Computed values

DFT (LDA) predicts that Fe3Mn in No. 12 has an a-axis length of 7.954 Å, a unit-cell parameter b of 2.396 Å, a unit-cell edge length c of 4.151 Å, a calculated density of 9.485 g/cm^3, an average nearest-neighbour interatomic distance of 2.392 Å and a β (conventional cell) of 100.0 degrees.
DFT-PBEsol predicts that Cu3PS4 in Pmn21 (+6.75% shear strain between [100] and [001]) has an elastic strain energy of 8.255 meV/atom and a shear stress τ of 2.318 GPa.
Experiment gives unstrained GaSe (P63/mmc) a volume of 24.24 Å³/atom (diffraction). PBE+D3(BJ) predicts that γ-GaSe in R3m (-2% biaxial strain in the (0001) plane) has an average volume per atom of 23.7 Å3/atom.
PET-OMat-S (machine-learned potential) gives CuO in No. 225 a B0 of 169 GPa.
MACE-MPA-0 (machine-learned potential) predicts that C11b Al2Fe has a lowest Γ-point phonon frequency excluding acoustic modes (imaginary reported as negative) of 227.7 1/cm.
DFT-PBEsol predicts that In4BP3Sb2 in No. 160 has an average volume per atom of 26.0 Å3/atom.
PBE+D3(BJ) gives MoW3S8 in No. 44 ([100] axis strained uniaxially by +2%) (remark: doubtful) an electron effective mass of 0.60 m₀.
DFT (LDA) gives VNbSe4 in P-6m2 (-1.6% biaxial strain in the (0001) plane) a net spin moment of 0.12 μB per atom.
DFT-PBE gives Ni2BaAsSb in No. 107 ([001] axis strained uniaxially by +3%) an average volume per atom of 21.9 Å3/atom.
MACE-MPA-0 (machine-learned potential) gives Ti3MgSr4O10 in No. 119 an average volume per atom of 13.7 Å3/atom.
SevenNet-0 (machine-learned potential) gives SnHfSr2O6 in No. 87 (-1.5% equibiaxial strain in (001)) an average volume per atom of 13.6 Å3/atom.
DFT-PBEsol predicts that Al2DyLaO6 in No. 155 has a maximum spin magnetic moment on a single atom of 4.825 μB.
When MnPt (P4/mmm) at ambient pressure is measured, the volume is 13.79 Å³/atom (diffraction). MACE-MPA-0 (machine-learned potential) gives L10 MnPt (10 GPa, relaxed from P4/mmm) an average volume per atom of 14.5 Å3/atom.
DFT (LDA) gives Ga2Al2PN3 in Amm2 (Ama2 order) a calculated band gap of 0.00 eV.
When SnO2 (P42/mnm) is measured, the band gap is 3.6 eV (n-type). DFT-PBE predicts that rutile SnO2 has a calculated band gap of 0.21 eV.
GFN1-xTB (tight binding) predicts that AlGa2PAs2 in No. 6 (-1% equibiaxial strain in (001)) has an elastic strain energy of 1.780 meV/atom and an average in-plane normal stress (+ tensile, − compressive) of -1.303 GPa.
DFT-PBE gives AgLi2Sb in No. 63 (remark: without LO-TO splitting) a highest optical phonon frequency at Γ of 355 1/cm.
PBE+D3(BJ) gives Si2GeO6 in No. 21 (-1% equibiaxial strain in (010)) an elastic strain energy of 1.549 meV/atom and an average in-plane normal stress (+ tensile, − compressive) of -1.683 GPa.
DFT-PBE gives sudburyite (PdSb) a density of electronic states g(E) within roughly 0.2 eV on either side of the Fermi level of 0.471 states/eV per atom and a mean Fermi speed of 7.967 10⁵ m/s.
rVV10 gives MoNbS4 in No. 187 a B0 of 56 GPa.
EAM (force field) predicts that Cu3NiPt in No. 156 has a c11 of 101.8 GPa, a c12 of 140.3 GPa, a c13 of 67.69 GPa, a c33 of 184.5 GPa and a c44 of 18.54 GPa.
DFT-r2SCAN predicts that InSc3O6 in No. 7 (remark: doubtful: it includes the strain energy of another functional's geometry) has a formation energy from the elements of -3.32 eV per atom.
DFT-PBE gives GaAlAg2S4 in No. 82 a calculated density of 4.186 g/cm^3, an average nearest-neighbour interatomic distance of 2.356 Å, an a-axis length of 5.757 Å, a unit-cell edge length c of 10.55 Å and a mean bond length between the S site and its 4 nearest neighbours of 2.432 Å.
PET-MAD-S 1.6 (machine-learned potential) predicts that AlGaSc2N4 in No. 25 has a formation energy from the elements of -1.48 eV per atom.
DFT-PBEsol gives cubic HfO2 an electron effective mass of 0.81 m₀.
DFT-PBEsol predicts that Mo2WSi6 in No. 21 ([010] axis strained uniaxially by +0.8%) has a first-shell Mo bond distance (max.) of 2.672 Å and an average Poisson strain of -0.147 %.
DFT-PBEsol gives WSe3 in No. 221 a calculated density of 5.992 g/cm^3, an average nearest-neighbour interatomic distance of 2.443 Å, an a-axis length of 4.885 Å and a mean bond length between the Se site and its 2 nearest neighbours of 2.443 Å.
Experiment gives unstrained Fe2MoB4 (Immm) a volume of 8.47 Å³/atom (diffraction). DFT-PBEsol predicts that Fe2MoB4 in No. 71 ([010] axis strained uniaxially by -1%) has an average volume per atom of 8.1 Å3/atom.
SevenNet-l3i5 (machine-learned potential) predicts that PtV2P2Br2 in C2/m (remark: without LO-TO splitting) has a highest optical phonon frequency at Γ of 468 1/cm.
DFT-PBE gives Al4ZnMgO8 in No. 216 ([001] axis strained uniaxially by -3%) a calculated density of 3.998 g/cm^3, an average nearest-neighbour interatomic distance of 1.915 Å, a shortest bond length from Mg to its first coordination sphere of 1.956 Å, a first-shell Mg bond distance (max.) of 1.956 Å and an average Poisson strain of 1.093 %.
revPBE gives InTe in Fm-3m a density of electronic states g(E) within roughly 0.2 eV on either side of the Fermi level of 0.431 states/eV per atom.
r2SCAN+rVV10 gives PtSeTe in No. 156 (ordered P3m1 structure with 75% unlike-atom pairs) a density of electronic states g(E) within roughly 0.4 eV on either side of the Fermi level of 0.310 states/eV per atom.